First-principles data

With PBE+D3, we obtain for GaIn5Se6 (Cm, no. 8) a directionally averaged hole effective mass (harmonic mean) of 0.114 m₀.
With DFT-PBEsol, we obtain for the defect stannite In2ZnSe4 (101) surface (I-42m, no. 121) (film 15.3 angstroms in thickness) a surface energy of 0.50 J m⁻².
Calculations on the (100) surface of gamma-TiCu (P4/nmm) (9.4 Å film) with DFT-PBEsol (remark: doubtful: it includes the strain energy of another functional's geometry) yield a surface energy of 2.27 J m⁻².
With DFT-PBE, we obtain for Cd substituting for Ga in GaAlO3 (R-3) (1 in 8) (remark: doubtful: a missing or small moment may come from starting with too little spin, or none) a net spin magnetisation per cell of 0.000 μB and a largest local spin magnetic moment μ_spin of 0.000 μB.
With DFT (LDA), we obtain for NbH (I4/mmm, no. 139) (remark: doubtful: it includes the strain energy of another functional's geometry) a formation enthalpy of -0.34 eV atom⁻¹.
With DFT-PBEsol, we obtain for TlBPAs (R3m) a DOS near EF (about ±0.4 eV) of 0.173 states/eV per atom.
With DFT-r2SCAN, we obtain for Bi_Se in BeCdSeTe (P3m1, no. 156) (1 of 9 replaced) (remark: doubtful) a net spin magnetisation per cell of 1 μB.
Calculations on the (010) surface of Ge2Sb2Te5 (Cm) (6.1 Å film) with WC (remark: doubtful: it includes the strain energy of another functional's geometry) yield a surface energy of 0.20 J m⁻².
Calculations on the In2BSb3 (100) surface (Imm2, no. 44) (film 8.4 angstroms in thickness) with DFT-PBEsol yield an EA of 4.33 eV.
Calculations on a neutral Ti-on-Ta antisite in TiTaSi2 (R-3m) (28-atom cell) with DFT-PBE yield a DOS near EF (about ±0.4 eV) of 0.546 states/eV per atom.
Calculations on v_Sn^{0} (site 2 of 2) in SnGe2 (P3m1, no. 156) (supercell of 24 atoms) with DFT-PBE yield an average outward displacement of the defect's nearest neighbors of -0.313 Å and a max. displacement of host atoms of 0.479 Å.
With DFT-PBEsol, we obtain for the Mo3WC4 (100) surface (Imm2, no. 44) (film 4.3 angstroms in thickness) a surface energy of 3.89 J m⁻².
Calculations on the ZrO2 (100) surface (P4_2/nmc, no. 137) (film 5.4 angstroms in thickness) with DFT-PBEsol yield a computed Eg of 2.55 eV. When bulk ZrO2 (tetragonal, P42/nmc) is measured, the band gap is 5.8 eV.
With DFT (LDA), we obtain for MoW2Si3Ge3 (C2, no. 5) a formation enthalpy of -0.20 eV atom⁻¹.
Calculations on rock-salt LaN (Fm-3m, no. 225) with DFT-PBE yield a unit cell dimension a of 5.305 Å, a theoretical density of 6.802 g/cm^3, a nearest-neighbor distance averaged over all atoms of 2.653 Å and a mean bond length at the N site for 6-fold coordination of 2.653 Å. Measurements on it find a = 5.305 Å (powder) and a density of 6.9 g/cm³ (X-ray density).
With DFT-PBEsol, we obtain for the (100) surface of Hf4N3 (I4/mmm) (9.0 Å film) a workfunction of 2.86 eV.